{"formula": "ordered GaTe0.5S0.5", "sg": "R-3m", "xc": "r²SCAN", "cell volume per atom [A^3/atom]": 21.5}
{"formula": "Y3TlP4", "sg": "Pm-3m", "xc": "PBEsol", "cell volume per atom [A^3/atom]": 22.3}
{"formula": "PbBi2Te4", "sg": "I-4m2", "case": "at 3 GPa", "xc": "GFN1-xTB (tight binding)", "cell volume per atom [A^3/atom]": 31.2}
{"formula": "wurtzite AlAs", "sg": "P6_3mc", "xc": "rSCAN", "cell volume per atom [A^3/atom]": 22.9, "experiment": "AlAs (F-43m): volume 22.67 Å³/atom (diffraction)"}